Computed values

GW (G0W0@PBE) run on CsCl-type RbBr finished: calculated E_g (direct) = 6.660 eV [measured: RbBr (Fm-3m): band gap 7.2 eV]
WC run on rhombohedral K₄BeP₂ (No. 166) finished: calculated band-gap energy = 1.1 eV
GGA-PBEsol run on rhombohedral TiBiFe₂O₆ (No. 146), uniaxial strain ε = -1.5% along [0001] (remark: not the ground state) finished: calculated band-gap energy = 0.0 eV
GFN1-xTB (tight binding) run on IrNi3Si4 (Pm) (remark: doubtful: it relaxed to a cell whose proportions differ from the given one's by over 8%) finished: Voigt–Reuss–Hill shear modulus = 41.79 GPa, VRH-averaged elastic modulus E = 111.4 GPa, ν (Hill average) = 0.333, longitudinal wave velocity of the polycrystalline aggregate = 4.881 km/s, transverse wave speed c_T in a polycrystalline solid = 2.441 km/s, Debye temperature from elastic constants = 336.5 K